First-principles data

vdW-DF2 predicts that TiReFe4 (F-43m) has a volume of 12.9 Å³/atom.
As measured, unstrained C6H16CoN10O8 (P-1) has a volume of 8.76 Å³/atom (193 K, diffraction). PET-OMat-S+D3(BJ) (machine-learned potential) predicts that C6H16CoN10O8 (No. 2) (+3.6% equibiaxial strain in (001)) has a volume of 9.1 Å³/atom.
In experiments on unstrained ZnP2 (P43212), the volume is 19.82 Å³/atom (diffraction). r²SCAN gives zinc diphosphide (No. 160) (+1% equibiaxial strain in (11-20)) a volume of 16.1 Å³/atom.
r²SCAN predicts that YSc2In2N5 (R3m) (+1.5% uniaxial strain along [0001]) has a volume of 12.7 Å³/atom.
In the lab, Ag3Sn (Pmmn) shows a volume of 18.49 Å³/atom (diffraction). r²SCAN predicts that Ag3Sn intermetallic (No. 194) has a volume of 18.9 Å³/atom.
SOGGA gives TaCo5 intermetallic (No. 12) a volume of 11.2 Å³/atom.
r²SCAN predicts that Ir6Zn3Al2Ga intermetallic (No. 65) has a volume of 13.5 Å³/atom.
PET-OMat-S (machine-learned potential) gives TiCr5In2 intermetallic (No. 115) a volume of 14.7 Å³/atom.
r²SCAN predicts that cadmium aluminum indium selenide (Cd2AlIn3Se8) (No. 166) has a volume of 25.8 Å³/atom.
GGA-PBEsol gives zirconium ruthenium platinum silicide (Zr2RuPt3Si4) (No. 115) (P = 5 GPa) a volume of 15.4 Å³/atom.
PET-OMat-S (machine-learned potential) predicts that Pd2Pt3Ni2 intermetallic (No. 107) has a volume of 14.2 Å³/atom.
optB88-vdW gives platinum palladium silicide (PtPdSi2) (No. 11) (-3% equibiaxial strain in (100)) a volume of 15.1 Å³/atom.
LDA predicts that CdHfF6 (P4/mmm) (-1.5% biaxial strain in the (001) plane) has a volume of 18.1 Å³/atom.
As measured, LiCrO2 (R-3m) has a volume of 8.76 Å³/atom (diffraction). MACE-MPA-0 (machine-learned potential) gives lithium chromium oxide (No. 12) (remark: doubtful) a volume of 9.3 Å³/atom.
PET-MAD-S 1.6 (machine-learned potential) predicts that In2Al2BP5 (Cm) (-2.4% biaxial strain in the (010) plane) has a volume of 19.7 Å³/atom.
vdW-DF2 gives scandium titanium nitride (Sc3TiN2) (No. 194) (P = 6 GPa) a volume of 14.7 Å³/atom.